Calculations on Mg3Y2CuAu in P1, triclinic with DFT-PBEsol yield a ΔHf of -0.33 eV per atom.
Calculations on Cu2MgCl4 in Aem2, orthorhombic (under an applied pressure of 1.5 GPa) with DFT-PBEsol yield a lattice parameter a of 7.261 Å, a unit cell dimension b of 7.580 Å, a unit cell dimension c of 10.37 Å, a density ρ of 3.413 g/cm^3, an average nearest-neighbor distance ⟨dNN⟩ of 2.268 Å and a minimum first-shell distance around Mg of 2.320 Å.
With DFT-HSE06, we obtain for MgCeRu2P2 in P-3m1, trigonal a calculated band gap of 0.00 eV.
With DFT-r2SCAN, we obtain for Cs2MnF6 in P-3m1 a magnetization M of 0.33 μB/atom.
Calculations on CrFe5Tl2 in I4/mmm, tetragonal with DFT-PBEsol (remark: without LO-TO splitting) yield a top zone-centre optical mode of 270 1/cm.
Calculations on MgNi5 in P-62m, hexagonal with DFT-PBEsol yield a magnetization M of 0.32 μB/atom.
With DFT-PBEsol, we obtain for MgMnRu4Ga2 in P4/mmm, tetragonal (P4/mmm-ordered, unlike-pair fraction 33%) a lattice parameter a of 4.243 Å, a unit cell dimension c of 5.953 Å, a density ρ of 9.652 g/cm^3 and an average nearest-neighbor distance ⟨dNN⟩ of 2.585 Å.
With HSE06+D3(BJ), we obtain for ZrS2 in P63mc a volume of 21.7 Å³ per atom.
Calculations on UAu2 in Cmmm, orthorhombic ((001) in-plane biaxial strain of +1%) with PBEsol+SOC yield a D(E) averaged from about 0.4 eV below to about 0.4 eV above EF of 1.521 states/eV per atom, a maximum local spin moment of 2.265 μ_B and a largest magnitude of the atomic orbital moment μL of 1.428 μ_B. In the lab, unstrained UAu2 (P6/mmm) shows an ordered moment of 1 μB (for U, 2 K, magnetometry and neutron diffraction).
Calculations on Ni7Sn in P-6m2, hexagonal with PBEsol+SOC yield a D(E) averaged from about 0.2 eV below to about 0.2 eV above EF of 1.589 states/eV per atom, a maximum local spin moment of 0.556 μ_B and a largest magnitude of the atomic orbital moment μL of 0.067 μ_B.
With EAM (force field), we obtain for Co2Pt2Ni3 in C2/m (+2.4% uniaxial strain along [010], other dimensions held) an E_strained − E_unstrained of 4.966 meV atom⁻¹ and a stress along the uniaxial loading direction (positive for tension) of 5.531 GPa.
With rev-vdW-DF2, we obtain for MgTe in F-43m a structural energy difference relative to the P-3m1 form of -63.32 meV atom⁻¹.
With DFT-PBEsol, we obtain for ScFe5 in P6/mmm, hexagonal (strained +4.5% in shear between [1-100] and [11-20]) a D(E) averaged from about 0.2 eV below to about 0.2 eV above EF of 0.905 states/eV per atom, a spin polarization near EF of 1.13 %, a maximum local spin moment of 1.905 μ_B, an E_strained − E_unstrained of 7.349 meV atom⁻¹ and a σ_shear of 4.045 GPa.
Calculations on Ga2AlB2N5 in R3m, rhombohedral with LAK yield a hole effective mass (harmonic mean over directions) of 0.697 m0.
Calculations on TaNb2MoS8 in Pmm2 (at 1.5 GPa) with r2SCAN+D3(BJ) yield a largest S–ligand distance in the first coordination shell of 2.470 Å and a volume change of -2.916 %.
Calculations on Ba2Zn2PAsO in Cm, monoclinic with DFT-r2SCAN yield a ΔHf of -1.41 eV per atom.
Calculations on Ta2Mo2CN3 in P3m1, trigonal with DFT-PBEsol yield a D(E) averaged from about 0.2 eV below to about 0.2 eV above EF of 0.314 states/eV per atom.
With DFT-PBEsol, we obtain for ScTa5 in Cm, monoclinic (under an applied pressure of 1 GPa) a lattice parameter a of 11.19 Å, a unit cell dimension b of 2.739 Å, a unit cell dimension c of 7.345 Å, a density ρ of 14.35 g/cm^3, an average nearest-neighbor distance ⟨dNN⟩ of 2.739 Å and a ⟨dNN⟩ (Ta site, 12-fold coordination) of 2.975 Å.
With DFT-PBEsol, we obtain for Ba2MnMoO6 in Fm-3m, cubic a ΔHf of -2.49 eV per atom.
With DFT-HSE06, we obtain for Rh7Tl in Fm-3m, cubic a calculated band gap of 0.00 eV.
With MACE-MPA-0 (machine-learned potential), we obtain for La2RhIn4Si2 in I4/mmm, tetragonal a volume of 24.1 Å³ per atom.
With DFT-r2SCAN, we obtain for Mn3Se4 in Fd-3m, cubic a ΔHf of -0.80 eV per atom.
Calculations on TaMnNi5Rh in Pmmm, orthorhombic (uniaxial strain ε = +0.8% along [010]) with DFT-PBEsol yield a D(E) averaged from about 0.2 eV below to about 0.2 eV above EF of 0.758 states/eV per atom, a spin polarization near EF of 7.95 %, a maximum local spin moment of 3.312 μ_B, an E_strained − E_unstrained of 0.585 meV atom⁻¹ and a stress along the uniaxial loading direction (positive for tension) of 2.172 GPa.
With r2SCAN-L, we obtain for Nb2Mo3 in R-3m, rhombohedral a calculated band gap of 0.00 eV.